Calculated properties

CuBiW2O8 in P1, triclinic, vanadium-on-W substitution (site 2 of 2), 1 in 8 by CAM-B3LYP (remark: doubtful: the cells may differ in a second way, such as a distortion that only some of them made, so their differences needn't come from the stated change) => calculated largest E_g near the Fermi energy 1.575 eV, calculated energy of the lowest unoccupied state relative to the highest occupied state 0.000 eV; vs measured: undoped CuBiW2O8 (P1): band gap = 1.97 eV (powder, band-edge photoluminescence)
ScTaC2 in Pmmn, orthorhombic by PET-MAD-S 1.6 (machine-learned potential) => G_VRH 167.0 GPa, E_VRH 396.6 GPa, isotropic Poisson ratio (VRH) 0.187
CdTe(001) surface in Pnma, orthorhombic, 7.7 Å film by MGGAC (remark: doubtful: the cells may differ in a second way, such as a distortion that only some of them made, so their differences needn't come from the stated change) => ionization potential 6.11 eV; vs measured: CdTe (F-43m): ionisation energy = 5.8 eV
MgPb2S2Se(11-20) surface in P3m1, trigonal, 10.1 Å film by DFT-LDA (remark: doubtful: it includes the strain energy of another functional's geometry) => surface energy γ 0.60 J m-2
Sr2CaCu2 in P4/mbm, tetragonal, neutral Sr on the Ca site, 30-atom cell by HSE06 hybrid DFT => D(E) averaged from about 0.4 eV below to about 0.4 eV above E_F 0.535 states/eV per atom
MgCuAs(11-20) surface in P3m1, trigonal, 4.1 Å film by r2SCAN+D3(BJ) => calculated direct band gap 0.894 eV
LaCoC2(010) surface in Cc, monoclinic, 8.1 Å film by r2SCAN+rVV10 => EA 2.91 eV
15R-SiC, Sn-on-Si substitution (site 3 of 5), 1 in 20 by HSE06 hybrid DFT => calculated largest E_g near the Fermi energy 2.684 eV, calculated energy of the lowest unoccupied state relative to the highest occupied state 2.684 eV; vs measured: undoped SiC (15R, R3m): band gap = 3.0 eV (indirect)
TiS2, Ta-on-Ti substitution in a sheet, 11.1% Ta by DFT-LDA => work function 5.85 eV
RhCo, (110)-oriented slab, about 9 Å thick ({100} on the underlying cubic axes), with Ni for the outermost Co by DFT (PBEsol) => work function 5.03 eV
Pd5Cu5B2 in F-43m, Ga substituting for B, 1 in 4 by r2SCAN meta-GGA => substitution energy E_sub -0.06 eV
ScRhCoIn in F-43m, cubic by r2SCAN meta-GGA => lattice parameter a 6.288 Å, crystallographic density D_x 8.590 g/cm^3, average nearest-neighbor distance 2.723 Å, shortest interatomic distance d_min 2.723 Å
Nb2RhAu2(110) surface in Immm, orthorhombic, 9.3 Å film by rVV10 (remark: doubtful: it includes the strain energy of another functional's geometry) => surface energy γ 1.72 J m-2
YLuGe2O7 in C2, neutral Ge vacancy, 33-atom cell, from the pure elements by r2SCAN meta-GGA (remark: doubtful: it includes the strain energy of another functional's geometry) => formation energy E_f 12.28 eV
gamma-TiAl, Ge-on-Al substitution, 1 in 16 by DFT (PBEsol) => D(E) averaged from about 0.4 eV below to about 0.4 eV above E_F 0.864 states/eV per atom
V12Pt3As in Pmmm, orthorhombic, neutral Pt on the vanadium site (site 2 of 5), 32-atom cell, from the pure elements by DFT (PBEsol) => formation energy E_f -0.13 eV